Computed values

Task: estimate the PBEsol result for cubic Ni-In compound NiIn₂ (Fm-3m) (remark: without LO-TO splitting).
Answer: maximum zone-center phonon frequency (no LO-TO splitting) 182 cm^-1

Q: What does WC give for orthorhombic Mn-Fe-Co compound MnFe₂Co (Pmmm)?
A: The DOS within ~0.2 eV of E_F is 0.940 states/eV per atom, the mean Fermi speed is 2.617 10⁵ m/s, the spin polarisation of the electronic states near the Fermi level is 56.32 % and the largest local magnetic moment (spin contribution) is 2.510 μ_B.

Q: What does MACE-MPA-0 (machine-learned potential) give for tetragonal NbZrHfGeO₈ (I-4)?
A: The G_Hill is 65.39 GPa, the modulus of elasticity (Hill average) is 176.7 GPa, the stiffness matrix element C11 is 370.9 GPa, the stiffness matrix element C12 is 149.4 GPa, the stiffness matrix element C13 is 110.0 GPa and the stiffness matrix element C33 is 309.6 GPa.

Task: estimate the PBE result for Al (-3.6% isotropic strain within the (110) plane).
Answer: total DOS at the Fermi energy 0.389 states/eV per atom, mean Fermi speed 14.70 10⁵ m/s and average in-plane stress (tensile positive) -4.607 GPa

Task: estimate the r²SCAN result for cubic Sn (Fm-3m).
Answer: mass per unit volume 7.223 g/cm³, nearest-neighbor distance averaged over all atoms 3.379 Å, cell parameter a 4.779 Å and average of the 12 shortest interatomic distances from the Sn site 3.379 Å
Measurements on Sn (white, tetragonal, I41/amd) find a density of 7.31 g/cm³ (298 K).

Task: estimate the PET-OMAD-S (machine-learned potential) result for orthorhombic Ca-Ga-In compound Ca₂GaIn (Amm2).
Answer: enthalpy of formation -0.47 eV/atom

Q: What does PBEsol give for rhombohedral Al₂PAs (R3m) (remark: without LO-TO splitting)?
A: The maximum zone-center phonon frequency (no LO-TO splitting) is 417 cm^-1.

Task: estimate the LDA result for orthorhombic MgAl₃B₈ (magnesium aluminum boride) (Fmmm) (remark: doubtful: it includes the strain energy of another functional's geometry).
Answer: ΔE vs. Pmmm order 3.667 meV atom⁻¹

Q: What does rev-vdW-DF2 give for Sn3S2Se4 (P-3m1)?
A: The enthalpy of formation is -0.39 eV/atom.

Task: estimate the PBE+D3(BJ) result for monoclinic HgBiO₂ (mercury bismuth oxide) (C2/m).
Answer: energy per atom referenced to the P63/mmc structure -163.6 meV atom⁻¹

Q: What does MEAM (force field) give for orthorhombic Mn-Co-Ni compound MnCoNi₂ (Pmm2) (-1.5% isotropic strain within the (001) plane)?
A: The strain energy is 3.682 meV atom⁻¹ and the average in-plane stress (tensile positive) is -3.563 GPa.

Q: What does r²SCAN give for hexagonal PbSe (lead selenide) (P6₃/mmc) (remark: without LO-TO splitting)?
A: The maximum zone-center phonon frequency (no LO-TO splitting) is 124 cm^-1.

Q: What does PBEsol give for rhombohedral RuIrSi₄ (ruthenium iridium silicide) (R-3m)?
A: The atomic volume is 15.0 Å3/atom.

Task: estimate the MACE-MPA-0+D3(BJ) (machine-learned potential) result for 3R-WS₂ ([0001] axis strained uniaxially by +1%).
Answer: atomic volume 17.8 Å3/atom
In experiments on unstrained WS2 (R3m), the volume is 17.74 Å³/atom (diffraction).

Q: What does optB88-vdW give for orthorhombic Au-Cu-Sn compound AuCuSn₂ (Imm2) ([010] axis strained uniaxially by -1.5%)?
A: The computed band gap is 0.00 eV.

Q: What does rev-vdW-DF2 give for 4H-SiC (P6₃mc) (P63mc starting geometry)?
A: The energy per atom referenced to the P3m1 structure is -826.5 meV atom⁻¹.

Task: estimate the PBEsol result for cubic Mn₂CoSb (manganese cobalt antimonide) (F-43m).
Answer: DOS within ~0.2 eV of E_F 0.812 states/eV per atom, mean Fermi speed 1.360 10⁵ m/s, spin polarisation of the electronic states near the Fermi level 95.37 % and largest local magnetic moment (spin contribution) 2.940 μ_B

Q: What does r²SCAN give for cubic LaFeO3 (Pm-3m)?
A: The magnetic moment per atom is 0.84 Bohr magnetons per atom.
Experimentally, LaFeO3 (orthorhombic perovskite, Pnma) has a saturation moment per atom of 0.0088 μB (single crystal, in a saturating field, weak ferromagnetic moment of canted antiferromagnet).

Q: What does MACE-MPA-0 (machine-learned potential) give for GaVO4 (Cmmm)?
A: The bulk elastic modulus is 174 GPa.

Q: What does RPBE give for tetragonal LaLuAl₂O₆ (lanthanum lutetium aluminum oxide) (P4/mmm)?
A: The enthalpy of formation is -3.01 eV/atom.

Q: What does WC give for cubic PbZrO3 (Pm-3m)?
A: The computed band gap is 2.30 eV.

Task: estimate the SevenNet-l3i5 (machine-learned potential) result for tetragonal Ba₂HgFeS₄ (barium mercury iron sulfide) (P4/mmm).
Answer: lowest optical-branch frequency at the BZ center (negative for an imaginary mode) -43.42 cm^-1

Q: What does rev-vdW-DF2 give for CuFeI4 (Cm) (-4.5% biaxial strain in the (001) plane)?
A: The DOS within ~0.2 eV of E_F is 1.091 states/eV per atom, the spin polarisation of the electronic states near the Fermi level is -32.27 %, the largest local magnetic moment (spin contribution) is 3.307 μ_B, the strain energy is 22.80 meV atom⁻¹ and the average in-plane stress (tensile positive) is -2.744 GPa.

Q: What does AM05 give for cubic Cs₄SeS₄ (P-43m) (+4.5% isotropic strain within the (111) plane)?
A: The computed band gap is 1.50 eV.